Simulation summary

Ru5Al6 (Immm) by PET-OMat-S (machine-learned potential) (remark: without LO-TO splitting) -> highest phonon wavenumber at q = 0 (without LO–TO splitting) 349 cm^-1
CuMnCeGe2 (I-4m2) by MACE-MPA-0 (machine-learned potential) (remark: without LO-TO splitting) -> highest phonon wavenumber at q = 0 (without LO–TO splitting) 215 cm^-1
CO2 (Pa-3) by r²SCAN+D3(BJ) (remark: without LO-TO splitting) -> highest phonon wavenumber at q = 0 (without LO–TO splitting) 2395 cm^-1 [lab value: CO2 (alpha-CO2 (cubic), Pa-3): highest zone-centre phonon = 2344 cm⁻¹ (film, 65 K, infrared transmission spectroscopy)]
Sc4GaC2Pb (P-6m2) by PET-OMat-S (machine-learned potential) (remark: without LO-TO splitting) -> highest phonon wavenumber at q = 0 (without LO–TO splitting) 510 cm^-1
Cu3Ti (Pm-3m) by HSE06 (remark: doubtful; without LO-TO splitting) -> highest phonon wavenumber at q = 0 (without LO–TO splitting) 233 cm^-1
In3BP3As (P3m1) by MACE-MPA-0 (machine-learned potential) (remark: without LO-TO splitting) -> highest phonon wavenumber at q = 0 (without LO–TO splitting) 583 cm^-1
Ni3PtCuCo3 (Fmmm) by EAM (force field) (remark: without LO-TO splitting) -> highest phonon wavenumber at q = 0 (without LO–TO splitting) 304 cm^-1
CoAlSe3 (Cmc21) by PET-OMat-S (machine-learned potential) (remark: without LO-TO splitting) -> highest phonon wavenumber at q = 0 (without LO–TO splitting) 319 cm^-1
Ti2Ag3 (I4/mmm) by PBEsol (remark: without LO-TO splitting) -> highest phonon wavenumber at q = 0 (without LO–TO splitting) 214 cm^-1
HgB2C8N8 (P-3m1) by PET-MAD-S 1.6+D3(BJ) (machine-learned potential) (remark: without LO-TO splitting) -> highest phonon wavenumber at q = 0 (without LO–TO splitting) 2211 cm^-1
ordered Hf0.75Zr0.25O2 (I-42m) by PBEsol (remark: without LO-TO splitting) -> highest phonon wavenumber at q = 0 (without LO–TO splitting) 699 cm^-1
CoZr6Se2 (P-62m) by SevenNet-l3i5 (machine-learned potential) (remark: without LO-TO splitting) -> highest phonon wavenumber at q = 0 (without LO–TO splitting) 210 cm^-1
Co8NiPd (P3m1) by PET-OMat-S (machine-learned potential) (remark: without LO-TO splitting) -> highest phonon wavenumber at q = 0 (without LO–TO splitting) 291 cm^-1
Ta2Sr3O8 (R-3m) by SevenNet-0 (machine-learned potential) (remark: without LO-TO splitting) -> highest phonon wavenumber at q = 0 (without LO–TO splitting) 868 cm^-1
C18Cl12 (C2/c) by PET-MAD-S 1.6+D3(BJ) (machine-learned potential) (remark: without LO-TO splitting) -> highest phonon wavenumber at q = 0 (without LO–TO splitting) 1517 cm^-1
FeNi2Pd4Co (P4mm) by MACE-MPA-0 (machine-learned potential) (remark: without LO-TO splitting) -> highest phonon wavenumber at q = 0 (without LO–TO splitting) 226 cm^-1
HgAsSb (P3m1) by vdW-DF3-opt1 (remark: without LO-TO splitting) -> highest phonon wavenumber at q = 0 (without LO–TO splitting) 176 cm^-1
WTa11 (Cmmm) by EAM (force field) (remark: without LO-TO splitting) -> highest phonon wavenumber at q = 0 (without LO–TO splitting) 166 cm^-1
GaPd4Pt4 (I4/mmm) by PBEsol (remark: without LO-TO splitting) -> highest phonon wavenumber at q = 0 (without LO–TO splitting) 219 cm^-1
IrRu5W2 (Amm2) by MACE-MPA-0 (machine-learned potential) (remark: without LO-TO splitting) -> highest phonon wavenumber at q = 0 (without LO–TO splitting) 206 cm^-1
AlPb4Ca5 (P4/mmm) by PET-OMAD-S (machine-learned potential) (remark: without LO-TO splitting) -> highest phonon wavenumber at q = 0 (without LO–TO splitting) 215 cm^-1
Bi3Pb7O2 (I4/mmm) by PBEsol (remark: without LO-TO splitting) -> highest phonon wavenumber at q = 0 (without LO–TO splitting) 233 cm^-1
HfTiCN (P4/mmm) by PET-OMAD-S (machine-learned potential) (remark: without LO-TO splitting) -> highest phonon wavenumber at q = 0 (without LO–TO splitting) 667 cm^-1
Ni2Fe3Mn2 (I4mm) by MEAM (force field) (remark: without LO-TO splitting) -> highest phonon wavenumber at q = 0 (without LO–TO splitting) 279 cm^-1